DFT results

crystal	space group	method	result	experimental value
Ba2CeUO6	C2/m, No. 12	r2SCAN+U	electron density-of-states effective mass 2.2 mₑ; NC (300 K) 8e+19 cm⁻³; energy separation to the next conduction band of the same spin 0.06 eV; exchange splitting between the conduction band minima of the two spin channels 0.13 eV; hole DOS mass mdh 33 mₑ; effective density of states at the valence band edge at room temperature 4.8e+21 cm⁻³	-
AgMgBr3	P-31m, No. 162	r2SCAN+rVV10	mean Bader charge on silver atoms 0.45 e; mean Bader charge on magnesium atoms 1.71 e; mean Bader charge on bromine atoms -0.72 e	-
TiTa2P	Cmcm, No. 63	DFT (r2SCAN)	Ti 3d orbital occupancy per atom 2.9; titanium 3d band centre (filled states only, Fermi level at zero) -1.59 eV; Ta 5d orbital occupancy per atom 4.2; tantalum 5d band centre (filled states only, Fermi level at zero) -2.36 eV; P 3p orbital occupancy per atom 3.6; phosphorus 3p band centre (filled states only, Fermi level at zero) -5.04 eV	-
Ta6PtSn	Pm-3, No. 200	DFT (r2SCAN)	m(Ta) 0.06 μB; m(Pt) 0.08 μB	-
C13H12Cl2FeN3O3	P-1, No. 2	hybrid DFT (HSE06)	calculated energy band gap 3.31 eV	-
LiFePO4	Pnma	r2SCAN+U	Néel transition temperature 6.9 K; MFA critical temperature Tc 12 K; θCW -16 K; magnon band width 1.8 meV; maximum magnon velocity v_max 0.82 km/s; magnon velocity (minimum) 0.24 km/s	Néel temperature 50 K (olivine), Curie-Weiss temperature -78 K (give or take 15, a mean over directions, from the magnetic susceptibility, on a single crystal)
MgGeTe2	R-3m, No. 166	r2SCAN+rVV10	centre of gravity of the occupied Te 5p states with respect to the top of the valence band -2.80 eV	-
Y4BiSbSe2	P2/m, No. 10	r2SCAN+rVV10	mean Bader charge on yttrium atoms 1.71 e; mean Bader charge on bismuth atoms -1.73 e; mean Bader charge on antimony atoms -1.85 e; mean Bader charge on selenium atoms -1.62 e	-
MnSb2F12	P-1, No. 2	hybrid DFT (HSE06)	calculated min. direct gap 4.63 eV; bandgap calculated with spin–orbit coupling (SOC) 4.63 eV	-
Tl3NdPm2Te6	C2/m, No. 12	r2SCAN+rVV10 shifted to the HSE06 gap	refractive index in the long-wavelength limit 3.00; high-frequency dielectric constant 8.98; index of refraction n for 589 nm light 3.53; long-wavelength Δn 0.022; birefringence (λ = 589 nm) 0.017; photon energy hν at the 1 per micron onset of direct absorption 2.22 eV	-
Au3Zn7	C2/m	DFT (r2SCAN)	mean Bader charge on gold atoms -0.83 e; mean Bader charge on zinc atoms 0.35 e	-
Rb2TlV2F7	I4/mmm, No. 139	r2SCAN+U shifted to the HSE06 gap	refractive index at 589 nm (E ⊥ c) 1.65; index of refraction along c at a wavelength of 589 nm 1.64	-
MgIr4Ga3	P4/mmm, No. 123	DFT (r2SCAN)	imaginary dielectric function ε2 (interband only) at 0.5 eV 21; imaginary dielectric function ε2 (interband only) at 0.75 eV 18; imaginary dielectric function ε2 (interband only) at 1 eV 15; imaginary dielectric function ε2 (interband only) at 1.25 eV 17; imaginary dielectric function ε2 (interband only) at 1.5 eV 17; imaginary dielectric function ε2 (interband only) at 2 eV 15	-
AgCu2F8	I222, No. 23	DFT (r2SCAN)	valence band edge splitting ΔEv between spin channels 0.13 eV; E_CBM(opposite spin) − E_CBM 0.84 eV	-
MgMn6Nb4O18	P3	r2SCAN+U	mean Bader charge on magnesium atoms 1.76 e; mean Bader charge on manganese atoms 1.63 e; mean Bader charge on niobium atoms 2.81 e; mean Bader charge on oxygen atoms -1.27 e	-
AgAu4Zn2	I4/mmm	DFT (r2SCAN)	electronic density of states at the Fermi level N(EF) 0.30 per eV per atom	-
Ag4SF4	C2/m	DFT (r2SCAN)	mean Bader charge on silver atoms 0.84 e; mean Bader charge on sulfur atoms -0.44 e; mean Bader charge on fluorine atoms -0.73 e	-
La2NiTiO6	P2_1/c, No. 14	r2SCAN+U	conduction-band effective mass along b 4.0 mₑ; electron mass 9° off the ab-plane normal 8.8 mₑ; me* (9° from [100]) 17 mₑ	-
BaZrS3 (barium zirconium sulfide)	C2/m, No. 12	r2SCAN+rVV10	barium electric field gradient (Vzz) 5.16 ×10²¹ V/m²; Ba quadrupolar asymmetry parameter ηQ 0.61; size of the Ba NMR quadrupolar coupling CQ 29.4 MHz; highest ν_NQR(Ba) 15.6 MHz	-
W2MoTe2Se2S2	P3m1, No. 156	r2SCAN+rVV10	volume 21.9 Å³ per atom	-
LaPt2Ga	P6_3/mmc, No. 194	DFT (r2SCAN)	volume 20.8 Å³ per atom	-
Y6Pd2N	P2_1/c, No. 14	DFT (r2SCAN)	nitrogen electric field gradient (Vzz) -0.50 ×10²¹ V/m²; N quadrupolar asymmetry parameter ηQ 0.61; size of the N NMR quadrupolar coupling CQ 0.249 MHz; highest ν_NQR(N) 0.224 MHz	-
YSiBO5	P31	DFT (r2SCAN)	mean atoms-in-molecules (AIM) basin volume for Y 12.4 Å³; mean atoms-in-molecules (AIM) basin volume for Si 2.8 Å³; mean atoms-in-molecules (AIM) basin volume for B 1.1 Å³; mean atoms-in-molecules (AIM) basin volume for O 13.5 Å³	-
CdAu2F12	C2/c, No. 15	DFT (r2SCAN)	formation energy -1.33 eV/atom	-